tetragonal Ti<sub>2</sub>PtZn<sub>2</sub> (I4/mmm); DFT (r2SCAN); volume 15.1 Å³/atom
hexagonal SrRh<sub>6</sub>Sn<sub>3</sub>Sb (P-6m2); DFT (r2SCAN); Drude plasma energy ħΩ_p 3.30 eV; Fermi-surface rms average of v<sub>F</sub> 4.69 ×10⁵ m/s; bulk resistivity × electron mean free path 21.8 ×10⁻¹⁶ Ω m²; ω<sub>p</sub>,min 2.99 eV; largest principal plasma frequency 3.45 eV; ρ<sub>0λ</sub> along the best axis 20.3 ×10⁻¹⁶ Ω m²
rhombohedral Ba<sub>2</sub>GaTaO<sub>6</sub> (R-3m); r2SCAN shifted to the HSE06 gap; refractive index extrapolated to infinite wavelength 2.02; clamped-ion dielectric permittivity ε(∞) 4.07; n at 589 nm 2.05; Δn(λ → ∞) 0.024; birefringence (λ = 589 nm) 0.026; Abbe no. 39
hexagonal Zr<sub>3</sub>RhPd<sub>2</sub>Al<sub>3</sub> (P-62m); DFT (r2SCAN); volume 17.6 Å³/atom
tetragonal Sc<sub>4</sub>HfCo<sub>5</sub> (P4/mmm); DFT (r2SCAN); incompressibility 111 GPa
PbSeO3 (P21/c); r2SCAN shifted to the HSE06 gap with spin–orbit coupling; refractive index n for 589 nm light polarised at 37° to the c axis 2.15; n<sub>b</sub>(589 nm) 2.16; index of refraction at 50° to the a-axis for a wavelength of 589 nm 2.22 [experimental value: PbSeO3 (P21/m): refractive index = 2.12 (mineral optics)]
CoNi₂AuN (P4/mmm, #123); DFT (r2SCAN) (remark: metallic, and in good metals electrons carry most of the heat); ratio of bulk modulus to shear modulus 2.82; longitudinal elastic wave velocity (v<sub>l</sub>) 5.25 km/s; transverse wave speed c<sub>T</sub> 2.57 km/s; mean sound velocity v<sub>m</sub> 2.89 km/s; Θ<sub>D</sub> 385 K; κ<sub>ph</sub>,min 1.2 W/(m K)
triclinic RbCuNb<sub>3</sub>Cl<sub>9</sub> (P-1); DFT (r2SCAN); chlorine 3p occupation number per atom 5.4; DOS-weighted average of E − E<sub>VBM</sub> over occupied Cl 3p states -4.49 eV
monoclinic TlY(CO<sub>3</sub>)<sub>2</sub> (C2/c); DFT (r2SCAN); hole mass 10° off [101] 1.1 m0; hole mass along the b-axis 2.5 m0; hole mass 3° off [10−1] 15 m0
rhombohedral Ag<sub>6</sub>(PF<sub>6</sub>)F<sub>6</sub> (R-3); DFT (r2SCAN) (remark: elastically unstable); calculated density 5.16 g cm⁻³
Pd3Pt4Zn (C2/m); DFT (r2SCAN); small-sphere absorption in water over the 400–700 nm range 15 μm²/μm³; small-sphere absorption in water over the 700–1350 nm range 2.6 μm²/μm³
Sc<sub>6</sub>Ni<sub>16</sub>Si<sub>7</sub> G-phase; DFT (r2SCAN); Drude plasma energy ħΩ_p 2.76 eV; Fermi-surface rms average of v<sub>F</sub> 2.41 ×10⁵ m/s; bulk resistivity × electron mean free path 17.3 ×10⁻¹⁶ Ω m²; current spin polarisation P 1 %
trigonal Cs<sub>3</sub>Bi(AsO<sub>4</sub>)<sub>2</sub> (P-3m1); DFT (r2SCAN); computed lowest direct bandgap 3.52 eV; computed SOC-corrected band gap 2.76 eV
MoCrMn (Imma); DFT (r2SCAN); Im ε<sub>inter</sub> at ħω = 0.5 eV 96; Im ε<sub>inter</sub> at ħω = 0.75 eV 59; Im ε<sub>inter</sub> at ħω = 1 eV 50; Im ε<sub>inter</sub> at ħω = 1.25 eV 42; Im ε<sub>inter</sub> at ħω = 1.5 eV 41; Im ε<sub>inter</sub> at ħω = 2 eV 37
orthorhombic LaPt<sub>5</sub>Si<sub>3</sub> (Cmcm); DFT (r2SCAN); La 5d projected DOS at the Fermi level (states/eV per La atom) 0.35; La 4f projected DOS at the Fermi level (states/eV per La atom) 0.067; Pt 5d projected DOS at the Fermi level (states/eV per Pt atom) 0.22; Si 3p projected DOS at the Fermi level (states/eV per Si atom) 0.26
rhombohedral YAuTe<sub>2</sub> (R3m); r2SCAN with spin–orbit coupling; valence-band spin splitting 130 meV; SOC-induced conduction-band spin splitting 29 meV; CB spin-splitting coefficient α 0.51 eV Å
tetragonal AgIn<sub>3</sub>As<sub>2</sub>S<sub>2</sub> (P-4m2); GW (G₀W₀@HSE06); QP renormalization factor Z<sub>VBM</sub> 0.75; Z<sub>CBM</sub> 0.78
Ca2Ir3Al9 (Cmcm); DFT (r2SCAN); N(E<sub>F</sub>) 0.33 per eV per atom
Na2SrPbF6 (R3); r2SCAN shifted to the HSE06 gap with spin–orbit coupling; refractive index at 589 nm (E ⊥ c) 1.58; refractive index n<sub>c</sub> at 589 nm 1.57
Ti2OF5 (P3221); r2SCAN+U shifted to the HSE06 gap; refractive index at 589 nm (E ⊥ c) 1.97; refractive index n<sub>c</sub> at 589 nm 1.73
orthorhombic Y<sub>3</sub>SbAs<sub>2</sub> (Immm); r2SCAN+rVV10; Drude plasma energy ħΩ_p 2.04 eV; Fermi-surface rms average of v<sub>F</sub> 6.63 ×10⁵ m/s; bulk resistivity × electron mean free path 79.0 ×10⁻¹⁶ Ω m²; ω<sub>p</sub>,min 1.95 eV; largest principal plasma frequency 2.11 eV; ρ<sub>0λ</sub> along the best axis 73.4 ×10⁻¹⁶ Ω m²
orthorhombic Pd<sub>3</sub>Cu<sub>2</sub>Si (Cmmm); DFT (r2SCAN); colour parameter L* 81; color coordinate a* 0.00; colour coordinate b* 7; C* (CIELAB color) 7
tetragonal NaAmW<sub>2</sub>O<sub>8</sub> (I-4); DFT (r2SCAN); C<sub>16</sub> 18.9 GPa
cubic Ba<sub>2</sub>YPtO<sub>6</sub> (Fm-3m); DFT (r2SCAN); Im ε<sub>inter</sub> at ħω = 0.5 eV 1.6; Im ε<sub>inter</sub> at ħω = 0.75 eV 0.38; Im ε<sub>inter</sub> at ħω = 1 eV 0.30; Im ε<sub>inter</sub> at ħω = 1.25 eV 0.51; Im ε<sub>inter</sub> at ħω = 1.5 eV 1.5; Im ε<sub>inter</sub> at ħω = 2 eV 0.99